Calculated properties

crystal	symmetry	theory	elastic shear modulus [GPa]	Young's modulus E [GPa]	experiment
Zr3In	Pm-3m	r2SCAN+rVV10	57	144	-
CaCu2V2O8	P21/c	r2SCAN+U	31	82	-
Fe4Ti2O9	P1	r2SCAN+U	72	192	-
HfB	Cmcm	r2SCAN meta-GGA	176	410	-
Si2ON2	Cmc21	r2SCAN meta-GGA	102	244	shear modulus = 90.6 GPa (polycrystal, 100% dense, ultrasonic pulse-echo overlap and resonance), Young's modulus = 216.5 GPa (polycrystal, 100% dense, ultrasonic pulse-echo overlap and resonance)
Nd3Co2B2N3	I4/mmm	r2SCAN meta-GGA	92	236	-
ordered In0.125Ga0.875Sb	F-43m	r2SCAN+rVV10	32	81	-
Ti3Pd2	I4/mmm	r2SCAN meta-GGA	53	142	-
Ga5As3Te3	Cm	r2SCAN+rVV10	33	82	-
Ca9Mg4Ni	P63/mmc	r2SCAN meta-GGA	12	31	-
ZnSeO3	Pnma	r2SCAN meta-GGA	46	119	-
Ta8W	I4/mmm	r2SCAN+rVV10	76	205	-
Th6PtC4	Cmcm	r2SCAN+rVV10	55	143	-
Y4CN	C2/m	r2SCAN meta-GGA	41	105	-
V2P	Pnma	r2SCAN meta-GGA	116	295	-
Bi3SbO7	P-1	r2SCAN meta-GGA	45	115	-
SnTe5	P2/m	r2SCAN+rVV10	12	33	-
Na2Pd2Sb	C2/c	r2SCAN meta-GGA	20	52	-
In3CrF6	R-3	r2SCAN meta-GGA	9	23	-
Re3Rh	P63/mmc	r2SCAN meta-GGA	190	484	-
VWO4	C2/m	r2SCAN+U	50	137	-
FeCo3	Pm-3m	r2SCAN meta-GGA	68	182	-
AuSi	Pnma	r2SCAN meta-GGA	15	43	-
2H-LiNbSe2	-	r2SCAN+rVV10	53	129	-